DFT results

When Be4NiO5 [Pmn21] is calculated with r2SCAN+U, the bulk modulus K is 218 GPa. We ran r2SCAN+U on monoclinic Fe11Ti4O20 [C2/c, #15] and found that its bulk modulus K is 166 GPa. We ran DFT-r2SCAN on HfZrMoAu [P4/nmm] and found that its bulk modulus K is 154 GPa. When trigonal FeGaAlRhO6 [P3m1, #156] is calculated with r2SCAN+U, the bulk modulus K is 226 GPa. When orthorhombic boron subarsenide [Pmna, #53] is calculated with r2SCAN+rVV10, the bulk modulus K is 164 GPa. When B6As (rhombohedral (icosahedral)) is measured, the bulk modulus is 150 GPa (298 K, Vinet equation-of-state fit, up to 47 GPa, synchrotron X-ray diffraction). When Fr4MnCl6 [R-3c] is calculated with r2SCAN+U+rVV10, the bulk modulus K is 17 GPa. When hexagonal Pa2GeS [P63/mmc, #194] is calculated with DFT-r2SCAN, the bulk modulus K is 120 GPa. When tetragonal iron mononitride [P42/mnm, #136] is calculated with DFT-r2SCAN, the bulk modulus K is 163 GPa. In experiments on FeN (P63/mmc), the bulk modulus is 185 GPa (single crystal, single-crystal synchrotron XRD in a diamond anvil cell).